Computed values

formula  space group  system  functional  remark  result  expt.
HoIrSi  Pnma  -  r2SCAN  4f moments left out  magnetic moment 0.00 μB/atom  -
δ-NiIn  Pm-3m  (110) surface, no spin  r2SCAN  -  WF 4.55 eV  -
Cu3F2O2  P21/c  -  r2SCAN  -  magnetic moment 0.00 μB/atom  -
galenobismutite (Bi2PbS4)  -  (100) surface  r2SCAN+rVV10  -  ionization potential (IP) 5.34 eV  -
LaLuO3  Pnma  -  r2SCAN+rVV10  -  crystallographic density D_x 8.29 g/cm^3; energy above the convex hull of competing phases -18 meV/atom; E_coh 7.32 eV/atom  -
α-lithium gallium oxide  -  -  HSE06  -  calculated bandgap energy 5.88 eV  LiGaO2 (Pna21): band gap 5.6 eV (powder, optical band gap)
GePtY(101) slab  Pnma  -  RPBE  -  energy of oxygen adsorption with the revised Perdew–Burke–Ernzerhof (RPBE) functional -1.097 eV  -
NiGa2O4  Imma  (001) surface  r2SCAN+U+rVV10  about 2.3 eV less on a face of like energy  electron affinity (semilocal DFT) 6.24 eV; semi-local DFT ionization potential (IP) 8.28 eV  -
Nb5Pd(010) slab  Cmmm  -  the study of adsorption in HSE06 (starting from r2SCAN's structures)  -  DFT-HSE06 adsorption energy of atomic hydrogen -1.097 eV  -
NaCl-type lanthanum monoxide(211) slab  -  -  r2SCAN  -  E_surf 1.14 J/m²  -
B2Ti3(111) slab  P4/mbm  -  r2SCAN  -  WF 3.72 eV  -
CsK2Au3Sb2  R-3m  (0001) surface  r2SCAN+rVV10  -  E_surf 0.33 J/m²  -
BiLi5Sn2  I4/mmm  -  r2SCAN+rVV10  -  rigidity modulus 25 GPa; modulus of elasticity in tension 61 GPa  -
CaCdW2O8  I-4  -  HSE06  -  average volume per atom 12.9 Å³ per atom  -
B2O6SrZr  R-3  -  r2SCAN+rVV10  -  average volume per atom 12.1 Å³ per atom  -
copper barium tin selenide (BaCu2SnSe4)  Ama2  -  r2SCAN  -  crystallographic density D_x 5.43 g/cm^3; energy above the convex hull of competing phases -1 meV/atom; E_coh 3.78 eV/atom  density 5.501 g/cm³ (orthorhombic, X-ray density)